Simulation summary

CdI2-type IrTe2 by GGA-PBEsol => cell volume per atom 24 Å³/atom [expt.: IrTe2 (C2): volume 23.77 Å³/atom (100 K, diffraction)]
NaNbS3 (R3c) by GGA-PBEsol => cell volume per atom 21 Å³/atom
PbSi3C2Ge2 (Amm2) by GGA-PBEsol => cell volume per atom 17 Å³/atom
wurtzite AlAs by SevenNet-l3i5 (machine-learned potential) => cell volume per atom 24 Å³/atom [expt.: AlAs (F-43m): volume 22.67 Å³/atom (diffraction)]
tetragonal AuNiMn2 (P4/mmm) by GGA-PBE => cell volume per atom 14 Å³/atom
orthorhombic Ni5PtSi3 (Amm2), +2.4% (001) biaxial strain by GGA-PBEsol => cell volume per atom 12 Å³/atom
monoclinic AlCu2Ni (P2/m), -0.5% (001) biaxial strain by GGA-PBE => cell volume per atom 12 Å³/atom
tetragonal CdBi2O4 (I4/mmm), P = 4 GPa by PET-MAD-S 1.6 (machine-learned potential) => cell volume per atom 15 Å³/atom [expt.: CdBi2O4 (I41/amd) at ambient pressure: volume 17.49 Å³/atom (293 K, diffraction)]
monoclinic AlInCu2O4 (C2/m) by GGA-PBEsol => cell volume per atom 12 Å³/atom
hexagonal Sb (P6_3/mmc) by PET-OMAD-S (machine-learned potential) => cell volume per atom 28 Å³/atom [expt.: Sb (R-3m): volume 29.99 Å³/atom (78 K, diffraction)]
monoclinic GaInSSe (Pm), +1.5% [100] uniaxial strain by PBE+D3(BJ) => cell volume per atom 26 Å³/atom
trigonal In4TeSeS2 (P3m1), +3% (0001) biaxial strain by PBE+D3(BJ) => cell volume per atom 30 Å³/atom